Crystal	Symmetry	Case	Functional	Volume per atom [Å³ per atom]	lab value
AgBi2	R-3m	-	AM05	26.3	-
Hf2SiN4	Fd-3m	-	AM05	11.4	-
WMo	Cmmm	-3.6% biaxial strain in the (001) plane	RPBE	15.5	-
eta-Fe5Si3	-	-1% biaxial strain in the (0001) plane	PBE	11.2	unstrained Fe5Si3 (P63/mcm): volume = 11.58 Å³/atom (diffraction)
ScTlS2	P6_3/mmc	-	SevenNet-0 (machine-learned potential)	23.5	-
LuTaO4	P-4m2	at 3 GPa	PBEsol	10.7	LuTaO4 (P2/c) at ambient pressure: volume = 11.92 Å³/atom (diffraction)
elpasolite Cs2LiYCl6	Fm-3m	-	optB88-vdW	28.5	volume = 28.82 Å³/atom (diffraction)
Ba2ZrTiO6	P4mm	-2% biaxial strain in the (001) plane	PET-OMAD-S (machine-learned potential)	13.4	-
ordered Ge0.3Si0.7	Imm2	at 2 GPa	PBEsol	20.3	-
Sc4BN5	C2/m	-	r2SCAN+rVV10	10.4	-
ordered CdSe0.5Te0.5	R-3m	-1.2% biaxial strain in the (0001) plane	PBEsol	24.4	-
As3SbSeTe5	Cm	-	PET-OMAD-S (machine-learned potential)	27.2	-
ZrSSe	R3m	-	optB88-vdW	24.2	-
2H-WS2	P6_3/mmc	-	rev-vdW-DF2	18.0	volume = 17.68 Å³/atom (diffraction)
Al2AsSb	Cm	+0.8% biaxial strain in the (100) plane	PBEsol	26.3	-
Sr2TaSnO6	P4/mmm	at 3 GPa	MACE-MPA-0 (machine-learned potential)	13.5	-
Mg2TiGeO6	R3	+0.8% biaxial strain in the (0001) plane	PBE	10.4	-
rutile GeO2	P42/mnm	-	LAK	9.6	volume = 9.23 Å³/atom (diffraction)
CsKAgBiBr6	F-43m	+2.25% biaxial strain in the (110) plane	PET-MAD-S 1.6 (machine-learned potential)	36.7	-
CSi2O6	C222	-	r2SCAN	11.5	-
body-centered cubic Ag	-	-	r2SCAN	17.5	Ag (Fm-3m): volume = 17.06 Å³/atom (diffraction)
wurtzite CdTe	P63mc	-	AM05	34.7	CdTe (F-43m): volume = 34.01 Å³/atom (diffraction)
TiFeH2	Cmmm	-	MACE-MPA-0 (machine-learned potential)	7.4	TiFeH2 (P2/m): volume = 7.78 Å³/atom (diffraction)
Ag5Pb2O6	P-31m	-3.6% uniaxial strain along [0001]	r2SCAN	15.2	unstrained Ag5Pb2O6 (P-31m): volume = 15.03 Å³/atom (diffraction)